Computed values

When chromium rhodium fluoride (CrRhF₆) (P3̄1c) (at the lattice parameters of CuRhF₆) is calculated with GAM, the maximum site-projected spin moment is 2.921 Bohr magnetons.
We ran HSE06 on magnesium vanadium oxide (MgV₂O₄) (Cmcm) (ferromagnetic order) and found that its maximum site-projected spin moment is 1.620 Bohr magnetons. In the lab, MgV2O4 (tetragonally distorted spinel, I-4m2) shows an ordered moment of 0.47 μB (for V, neutron diffraction).
When sodium iron hydride (NaFeH₃) (P6₃/mmc) (UUDD spin arrangement) is calculated with LDA (remark: doubtful: the result may have an error that comes from the set-up or the analysis), the maximum site-projected spin moment is 0.000 Bohr magnetons.
We ran HSE06 on neptunium boride (NpB₆) (P4/mmm) and found that its maximum site-projected spin moment is 3.745 Bohr magnetons.
When the Sc-Mn compound ScMn₂ (Fd3̄m) is calculated with PBEsol+SOC (remark: doubtful), the maximum site-projected spin moment is 0.188 Bohr magnetons.
We ran HSE06 on holmium potassium selenide (HoKSe₂) (R3̄m) (at the lattice parameters of HoTlSe₂) and found that its maximum site-projected spin moment is 4.006 Bohr magnetons.
We ran LDA on FeTlO3 (R-3) (+1.5% shear strain between [1-100] and [11-20]) and found that its maximum site-projected spin moment is 1.947 Bohr magnetons.
We ran HSE06 on chromium titanium hafnium nitride (CrTi₂HfN₄) (Cmmm) (+1% uniaxial deformation along [010]) and found that its maximum site-projected spin moment is 2.562 Bohr magnetons.
We ran r2SCAN on the Fe-Au compound Fe₃Au₅ (Cmmm) (remark: doubtful) and found that its maximum site-projected spin moment is 3.228 Bohr magnetons.
When rubidium copper nickel chloride (Rb₂CuNiCl₆) (P3̄m1) ((0001) in-plane biaxial strain of +2%, no out-of-plane cell relaxation) is calculated with HSE06, the maximum site-projected spin moment is 1.650 Bohr magnetons.
When CuMnGaS3 (P1) (spins parallel) is calculated with mBEEF, the maximum site-projected spin moment is 4.357 Bohr magnetons.
When ReO3-type FeF₃ (Pm3̄m) (moments aligned in the same direction) is calculated with HSE06, the maximum site-projected spin moment is 4.167 Bohr magnetons. Measurements on FeF3 (Fd-3m) find an ordered moment of 3.32 μB (for Fe, by neutron scattering).
When barium scandium iron oxide (Ba₂ScFeO₆) (P4/mmm) (moments aligned in the same direction) is calculated with BEEF-vdW, the maximum site-projected spin moment is 2.532 Bohr magnetons.
We ran HSE06 on PrSCl (P4/nmm) (+1.2% shear strain between [110] and [001]) and found that its maximum site-projected spin moment is 1.906 Bohr magnetons.
We ran LDA on chromium hafnium fluoride (CrHfF₆) (I4/mmm) (3 GPa) and found that its maximum site-projected spin moment is 3.425 Bohr magnetons.
We ran HSE06 on Ba₂CuGe₂O₇ (P4̄2₁m) and found that its maximum site-projected spin moment is 0.770 Bohr magnetons.